Simulation summary

[GGA-PBE] CoNiTe₂ (P3̄m1), at 5 GPa: lattice constant a = 3.920 Å, lattice constant c = 5.208 Å, density = 8.934 g/cm³, mean distance to the nearest neighbour = 2.590 Å, shortest distance from Ni to its first shell of neighbours = 2.604 Å, longest distance from Ni to its first shell of neighbours = 2.638 Å
[LDA] CaZn₅ (P6/mmm): formation energy = -0.28 eV/atom; vs experiment: formation enthalpy = -33 kcal/mol (hexagonal, 298 K)
[GGA-PBE] face-centered cubic platinum: volume = 15.6 Å³/atom; vs experiment: volume = 15.08 Å³/atom (diffraction)
[GGA-PBEsol] SnSi3Ge4 (P-43m), -1% biaxial strain in the (001) plane: density = 4.537 g/cm³, mean distance to the nearest neighbour = 2.431 Å, shortest distance from Ge to its first shell of neighbours = 2.411 Å, longest distance from Ge to its first shell of neighbours = 2.563 Å, strain normal to the (001) plane = 0.811 %
[PBE+U] V4AgO10 (Cm): formation energy = -2.12 eV/atom
[HSE06] Mo₂SSe₃, 2D sheet, +1% uniaxial strain along a shortest lattice vector (remark: doubtful): electron affinity = 3.78 eV
[PET-OMat-S (machine-learned potential)] InAuP₂ (P4̄m2) (remark: without LO-TO splitting): highest zone-center phonon frequency = 320 cm-1
[WC] B1 hafnium nitride: density of states within about 0.2 eV of the Fermi level = 0.302 states/eV per atom, mean Fermi velocity = 10.97 10⁵ m/s
[GGA-PBE] MgGe₂TeO₆ (Fm3̄m): mean electron effective mass = 0.34 m_e
[rVV10] SnGeSb₄Te₈ (R3̄m), +0.8% uniaxial strain along [11-20]: lattice constant c = 83.14 Å, density = 6.033 g/cm³, mean distance to the nearest neighbour = 3.087 Å, shortest distance from Te to its first shell of neighbours = 3.053 Å, longest distance from Te to its first shell of neighbours = 3.256 Å
[GFN1-xTB (tight binding)] HfTi₃O₈ (Cm), -1.5% biaxial strain in the (100) plane, other dimensions held: energy relative to the unstrained cell = 4.588 meV/atom, mean in-plane stress, positive in tension = -4.537 GPa
[GGA-PBE] TiGe₂O₆ (C222): calculated band gap = 3.95 eV